Simulation summary

Calculations on Ti6N (space group P-31m) with PET-OMat-S (machine-learned potential) yield an atomic volume of 15.5 Å^3/atom.

With WC, we obtain for MgRh2Zn (space group Fm-3m, no. 225) an atomic volume of 14.0 Å^3/atom.

With DFT (r2SCAN), we obtain for strontium hexafluorosilicate (space group R-3, no. 148) an atomic volume of 17.2 Å^3/atom.

Calculations on Pd5Hg (space group Cmmm, no. 65) with DFT-PBEsol yield an atomic volume of 15.3 Å^3/atom.

With r²SCAN+D3(BJ)-ATM, we obtain for tetragonal scheelite bismuth vanadate (biaxially strained by +1% in the (001) plane) an atomic volume of 12.7 Å^3/atom. When unstrained BiVO4 (Pbcn) is measured, the volume is 13.46 Å³/atom (diffraction).

Calculations on Sb2Sc2Se3STe2 (space group Cm) with rVV10 yield an atomic volume of 28.3 Å^3/atom.

Calculations on RbLiCd3O4 (space group Cm, no. 8) (+0.5% axial strain in the [010] direction) with MACE-MPA-0 (machine-learned potential) yield an atomic volume of 16.4 Å^3/atom.

Calculations on Ca3N2 (space group P-3m1) (-1.2% biaxial strain in the (10-10) plane) with DFT (r2SCAN) yield an atomic volume of 17.0 Å^3/atom.

Calculations on ScIn4N5 (space group I-4m2) with DFT (r2SCAN) yield an atomic volume of 15.4 Å^3/atom.

With PET-MAD-S 1.6+D3(BJ) (machine-learned potential), we obtain for SrCa2NSb (space group P4/mmm, no. 123) an atomic volume of 24.1 Å^3/atom.

With hybrid DFT (HSE06), we obtain for Rh2NiAl3 (space group P4/mmm) an atomic volume of 12.7 Å^3/atom.

With DFT-PBEsol, we obtain for Cd4Zn3S6Se (space group R3m, no. 160) (biaxially strained by +1% in the (0001) plane) an atomic volume of 23.0 Å^3/atom.